DFT results

When the (102) face of Al₃Ta (tantalum trialuminide) (space group I4/mmm, tetragonal) (axes: 3.8 × 3.8 × 8.6 Å) is calculated with r²SCAN+rVV10//rev-vdW-DF2 (remark: not checked against measurements), the work function is 4.28 eV. Experiment gives Al3Ta (phase not stated) a work function of 3 eV (1500 K, approximate).
When the (210) face of CoSi₂ (cobalt disilicide) (space group Fm3̄m, cubic) (outer planes as cut: Si2/Co/Si2/Co at depths of 0.0/0.6/1.2/1.8 Å) is calculated with rev-vdW-DF2 (remark: not checked against measurements), the work function is 5.10 eV. Measurements on CoSi2 (Fm-3m) find a work function of 4.62 eV (polycrystal).
When the (112) face of MoSi₂ (moly disilicide) (space group I4/mmm, tetragonal) (C11b structure, 15.7 Å slab, relaxed in the 1×1 cell, cut between atomic planes 0.67 Å apart, with Si outermost on both sides) is calculated with r2SCAN, the work function is 4.79 eV. In the lab, MoSi2 (I4/mmm) shows a work function of 4.73 eV.
When TiN(111), with a full layer of NH in the places of the next N is calculated with r²SCAN+rVV10 (remark: an idealized termination), the work function is 2.49 eV.
We ran rev-vdW-DF2 on the (101) face of IrSi (iridium monosilicide) (space group Pnma, orthorhombic) (outer planes as cut: Ir2/Ir2/Si/Si at depths of 0.0/1.7/1.9/2.5 Å, axes: 5.6 × 3.3 × 6.3 Å) (remark: not checked against measurements) and found that its work function is 5.10 eV. In the lab, IrSi (Pnma) shows a work function of 5.08 eV (photoemission in UHV).
We ran PBEsol on decohesion at a (0001) layer of interstitial hydrogen atoms in Co (cobalt metal) (space group P6₃/mmc, hexagonal) (19.12 H per nm² or 1 per primitive cell of the plane, neutral cell, cut between atomic planes 1.98 Å apart, with H on the relaxed surface after cleaving) and found that its work function (of the face with H) is 4.92 eV.
When a pseudomorphic monolayer of Ag on Mo(110) is calculated with RPBE (remark: the clean slab's structure differs between functionals; the added element's arrangement is assumed), the work function is 4.25 eV.
When the (110) face of ZrSi₂ (zirconium disilicide) (space group Cmcm, orthorhombic) (outer planes as cut: Si/Si/Zr/Zr at depths of 0.0/0.7/1.2/2.0 Å, axes: 3.7 × 14.8 × 3.7 Å) is calculated with RPBE//rev-vdW-DF2 (remark: not checked against measurements), the work function is 4.72 eV. When ZrSi2 (Cmcm) is measured, the work function is 3.8 eV (298 K).
When the (201) face of NiSi (nickel monosilicide) (space group Pnma, orthorhombic) (outer planes as cut: Ni/Si/Si/Ni at depths of 0.0/0.4/0.6/1.0 Å, axes: 5.2 × 3.4 × 5.6 Å) is calculated with rev-vdW-DF2 (remark: not checked against measurements), the work function is 4.94 eV. When NiSi (Pnma) is measured, the work function is 4.82 eV.
When the (202̄1) face of Ru (elemental ruthenium) (space group P6₃/mmc, hexagonal) (unreconstructed, terrace ending in a close pair of planes, vicinal to (10-10), second lowest-energy edge termination in PBEsol, whose least coordinated atom is Ru with 6 neighbours) is calculated with r²SCAN+rVV10 on rescaled PBEsol geometries (remark: not checked against measurements), the work function is 4.38 eV. When Ru (hcp, P63/mmc) is measured, the work function is 4.71 eV (298 K).
When the (100) face of Mo₅Si₃ (pentamolybdenum trisilicide) (space group I4/mcm, tetragonal) (outer planes as cut: Mo2/Si2/Mo2/Mo2Si2 at depths of 0.0/0.6/1.4/2.2 Å, axes: 9.7 × 9.7 × 4.9 Å) is calculated with r²SCAN+rVV10//rev-vdW-DF2 (remark: not checked against measurements), the work function is 4.60 eV.
We ran r2SCAN on cleavage through a sheet of interstitial O in the (111) plane of Cu (space group Fm-3m) (4.52 O per nm² or 1 per 4 primitive cells of the plane, neutral cell, cut between atomic planes 2.06 Å apart, with O on the relaxed surface after cleaving) and found that its work function (of the face with O) is 5.72 eV.
When the (301) face of Pt₂Si (diplatinum silicide) (space group I4/mmm, tetragonal) (outer planes as cut: Pt/Pt/Si/Pt at depths of 0.0/0.6/1.0/1.3 Å, axes: 4.0 × 4.0 × 6.0 Å) is calculated with optB88-vdW//rev-vdW-DF2 (remark: not checked against measurements), the work function is 5.10 eV. In the lab, Pt2Si (I4/mmm) shows a work function of 5.6 eV.
When the (100) face of RhSi (rhodium monosilicide) (space group Pnma, orthorhombic) (outer planes as cut: Rh2/Si/Si/Rh2 at depths of 0.0/1.0/1.8/2.8 Å, axes: 5.6 × 3.1 × 6.4 Å) is calculated with RPBE//rev-vdW-DF2 (remark: not checked against measurements), the work function is 4.27 eV.
We ran RPBE on rescaled PBEsol geometries on the (332) surface of Pb (space group Fm-3m) (unreconstructed, vicinal to (111)) (remark: not checked against measurements) and found that its work function is 3.59 eV. In experiments on Pb (Fm-3m), the work function is 4.15 eV (photoelectric).
We ran RPBE on rescaled PBEsol geometries on the (5 4 -1) surface of Ta (space group Im-3m) (unreconstructed, vicinal to (110)) (remark: not checked against measurements) and found that its work function is 4.25 eV.
We ran PBEsol on r²SCAN+rVV10 geometries on clean NiAl(110) and found that its work function is 4.81 eV.
We ran RPBE on rescaled PBEsol geometries on the (111) face of Pt (platinum) (space group Fm3̄m, cubic) (unreconstructed) (remark: not checked against measurements) and found that its work function is 5.55 eV. Experiment gives the (111) surface of Pt (Fm-3m) a work function of 5.7 eV (single crystal, (111) face, photoemission).
We ran RPBE on the rhodium (111) surface with a quarter of its top-layer atoms replaced by indium (remark: the added element's arrangement is assumed) and found that its work function is 4.53 eV.
When the (10-11) surface of NbSi2 (space group P6422) (outer planes as cut: Si/Si/Si/NbSi at depths of 0.0/0.1/0.7/1.2 Å) is calculated with rev-vdW-DF2 (remark: not checked against measurements), the work function is 5.09 eV. Experiment gives NbSi2 (P6222) a work function of 4.19 eV (298 K).
We ran PBEsol on the (221) face of NiSi₂ (nickel disilicide) (fluorite structure, unreconstructed, terrace ending in a whole Si-Ni-Si layer, vicinal to (111), lowest-energy edge termination in PBEsol at midway chemical potentials, whose least coordinated atom is Ni with 6 neighbours, stoichiometric) (remark: not checked against measurements) and found that its work function is 4.70 eV.
We ran r²SCAN+rVV10//rev-vdW-DF2 on the (100) surface of HfSi (space group Pnma) (outer planes as cut: Si/Si/Hf/Hf at depths of 0.0/0.6/1.5/2.5 Å, axes: 6.9 × 3.8 × 5.2 Å) (remark: not checked against measurements) and found that its work function is 5.05 eV.
We ran PBEsol on the (110) face of RuAl (ruthenium monoaluminide) (space group Pm3̄m, cubic) (unreconstructed) (remark: not checked against measurements) and found that its work function is 4.80 eV.
When the aluminum (111) surface with a quarter of its top-layer atoms replaced by germanium is calculated with PBEsol (remark: the added element's arrangement is assumed), the work function is 4.16 eV.
When the (10-12) surface of WAl5 (space group P6322) (outer planes as cut: AlW/Al2/Al2/Al2 at depths of 0.0/0.5/1.0/1.5 Å) is calculated with optB88-vdW//rev-vdW-DF2 (remark: not checked against measurements), the work function is 4.22 eV.
We ran LDA on rescaled PBEsol geometries on the (112) face of Ir (iridium) (space group Fm3̄m, cubic) (unreconstructed, vicinal to (111)) (remark: not checked against measurements) and found that its work function is 5.69 eV. In experiments on Ir (fcc, Fm-3m), the work function is 5.27 eV (298 K).
When the (101) face of Ni₂Si (dinickel silicide) (space group Pnma, orthorhombic) (outer planes as cut: Ni/Ni/Ni/Si at depths of 0.0/0.3/0.4/0.7 Å, axes: 5.0 × 3.7 × 7.0 Å) is calculated with r²SCAN+rVV10//rev-vdW-DF2 (remark: not checked against measurements), the work function is 4.81 eV. Measurements on Ni2Si (Pnma) find a work function of 4.79 eV (polycrystal).
We ran RPBE//rev-vdW-DF2 on the (310) surface of CoSi (space group P213) (outer planes as cut: Co/Si/Si/Co at depths of 0.0/0.1/0.3/0.5 Å) (remark: not checked against measurements) and found that its work function is 4.63 eV. In the lab, CoSi (P213) shows a work function of 4.87 eV (polycrystal).
When the (101̄1) face of VSi₂ (vanadium disilicide) (space group P6₂22, hexagonal) (outer planes as cut: VSi/V/VSi/Si at depths of 0.0/0.6/1.1/1.7 Å) is calculated with RPBE//rev-vdW-DF2 (remark: not checked against measurements), the work function is 3.91 eV. In the lab, VSi2 (P6222) shows a work function of 3.2 eV (298 K).
We ran RPBE//rev-vdW-DF2 on AlMo₃ (210) (space group Pm3̄n, cubic) (outer planes as cut: Mo/AlMo4/Mo/Al at depths of 0.0/0.6/1.1/1.7 Å) (remark: not checked against measurements) and found that its work function is 4.23 eV.
When the tungsten (110) surface with a quarter of its top-layer atoms replaced by aluminum is calculated with PBEsol (remark: the added element's arrangement is assumed), the work function is 4.80 eV.
We ran r²SCAN+rVV10//rev-vdW-DF2 on the (110) face of PtSi (platinum monosilicide) (space group Pnma, orthorhombic) (outer planes as cut: Pt2/Si/Si/Pt at depths of 0.0/0.6/1.0/1.5 Å, axes: 5.7 × 3.6 × 6.0 Å) (remark: not checked against measurements) and found that its work function is 5.02 eV. As measured, PtSi (Pnma) has a work function of 5.4 eV (approximate mid-value of reported values).